formula	space group	system	experiment	functional	result
La2NiZnO6	R-3	-	-	GGA-PBEsol	lattice constant a 5.497 Å; lattice constant c 13.02 Å; density 7.281 g/cm³; mean distance to the nearest neighbour 2.000 Å; shortest distance from Ni to its first shell of neighbours 1.878 Å; longest distance from Ni to its first shell of neighbours 1.878 Å
Sc2GaAlS6	R3	-	-	GGA-PBEsol	lattice constant a 6.293 Å; lattice constant c 16.78 Å; density 3.281 g/cm³; mean distance to the nearest neighbour 2.409 Å; shortest distance from Ga to its first shell of neighbours 2.381 Å; longest distance from Ga to its first shell of neighbours 2.625 Å
NiCu7In4	P-3m1	-	-	r²SCAN	lattice constant a 4.316 Å; lattice constant c 10.85 Å; density 9.131 g/cm³; mean distance to the nearest neighbour 2.627 Å; shortest distance from Cu to its first shell of neighbours 2.599 Å; longest distance from Cu to its first shell of neighbours 3.085 Å
Gd₂InSbO₇	Imma	-	-	PBE+U	lattice constant a 7.416 Å; lattice constant b 7.604 Å; lattice constant c 10.61 Å
monoclinic aluminum orthoniobate	-	ε_biax = +1.5% in the (100) plane	AlNbO4 (C2/m): a = 12.156, b = 3.735, c = 6.489 Å (X-ray powder diffraction, on the paper's own axes)	GGA-PBE	lattice constant a 12.14 Å; lattice constant b 3.853 Å; lattice constant c 6.640 Å; density 4.141 g/cm³; mean distance to the nearest neighbour 1.879 Å; shortest distance from Al to its first shell of neighbours 1.868 Å
hafnium aluminum carbide Hf₅Al₂C₃	R-3m	ε_biax = -1.2% in the (0001) plane	-	GGA-PBE	lattice constant a 3.244 Å; lattice constant c 51.42 Å; density 10.44 g/cm³; mean distance to the nearest neighbour 2.400 Å; shortest distance from C to its first shell of neighbours 2.218 Å; longest distance from C to its first shell of neighbours 2.334 Å
VHI	P6₃/mmc	at p = 2 GPa	-	GGA-PBE	lattice constant a 4.718 Å; lattice constant c 7.029 Å; density 4.384 g/cm³; mean distance to the nearest neighbour 2.079 Å; shortest distance from H to its first shell of neighbours 1.757 Å; longest distance from H to its first shell of neighbours 1.757 Å
cubic K2TeCl6	Fm-3m	at 1 GPa	K2TeCl6 (K2PtCl6 type (J1_1), Fm-3m) at ambient pressure: a = 10.16 Å; K2TeCl6 (phase not stated) at ambient pressure: density 2.68 g/cm³	GGA-PBEsol	lattice constant a 9.889 Å; density 2.875 g/cm³; mean distance to the nearest neighbour 2.739 Å; shortest distance from Te to its first shell of neighbours 2.523 Å; longest distance from Te to its first shell of neighbours 2.523 Å; change in volume -5.560 %
Li-Ag compound LiAg₃	P6₃/mmc	-	-	GGA-PBEsol	lattice constant a 5.633 Å; lattice constant c 4.673 Å; density 8.550 g/cm³; mean distance to the nearest neighbour 2.803 Å; shortest distance from Li to its first shell of neighbours 2.816 Å; longest distance from Li to its first shell of neighbours 2.841 Å
Ru-Cu-Al compound RuCu₂Al₆	I4/mmm	at p = 3 GPa	-	LDA	lattice constant a 3.996 Å; lattice constant c 17.27 Å; density 4.697 g/cm³; mean distance to the nearest neighbour 2.454 Å
sidorenkite (Na₃MnCPO₇)	-	-	a = 8.99, b = 6.74, c = 5.16 Å (synchrotron powder XRD, on the paper's own axes), density 2.98 g/cm³ (sidorenkite, single crystal, calculated from X-ray cell)	GGA-PBEsol	lattice constant a 5.145 Å; lattice constant b 6.738 Å; lattice constant c 8.984 Å; density 2.974 g/cm³; mean distance to the nearest neighbour 1.695 Å; β of the conventional cell 90.30 °
ordered Hf₀.₅Ti₀.₅O₂	I-4m2	at p = 10 GPa	Hf0.5Ti0.5O2 (Pbcn) at ambient pressure: density 7.21 g/cm³	GGA-PBE	lattice constant a 3.871 Å; lattice constant c 9.834 Å; density 6.545 g/cm³; mean distance to the nearest neighbour 1.966 Å; shortest distance from O to its first shell of neighbours 1.955 Å; longest distance from O to its first shell of neighbours 2.127 Å
CdHgSSe	R3m	-1.5% biaxial strain in the (0001) plane	-	GGA-PBEsol	lattice constant a 4.174 Å; lattice constant c 21.01 Å; density 6.666 g/cm³; mean distance to the nearest neighbour 2.549 Å; shortest distance from Hg to its first shell of neighbours 2.554 Å; longest distance from Hg to its first shell of neighbours 2.646 Å
1T-stannic selenide	-	uniaxial strain ∥ [11-20]: +2.25%	unstrained SnSe2 (P-3m1): a = 3.81, c = 6.14 Å (single crystal); unstrained SnSe2 (trigonal, P-3m1): density 6.01 g/cm³	PBE+D3(BJ)	lattice constant a 3.850 Å; lattice constant c 5.941 Å; density 5.944 g/cm³; mean distance to the nearest neighbour 2.722 Å; shortest distance from Sn to its first shell of neighbours 2.722 Å; longest distance from Sn to its first shell of neighbours 2.751 Å
zirconium niobium nitride Zr₄Nb₃N₇	C2/m	-	-	GGA-PBEsol	lattice constant a 13.84 Å; lattice constant b 3.151 Å; lattice constant c 7.819 Å; density 7.809 g/cm³; mean distance to the nearest neighbour 2.200 Å; β of the conventional cell 112.3 °
calcio-olivine (calcium orthosilicate)	-	ε_biax = -3% in the (001) plane	Ca2SiO4 (Pnma): a = 11.211, b = 6.753, c = 5.074 Å (diffraction, on the paper's own axes); unstrained Ca2SiO4 (olivine, Pnma): density 2.969 g/cm³ (from X-ray cell)	r²SCAN	lattice constant a 10.90 Å; lattice constant b 6.562 Å; lattice constant c 5.202 Å; density 3.076 g/cm³; mean distance to the nearest neighbour 1.818 Å; shortest distance from Si to its first shell of neighbours 1.627 Å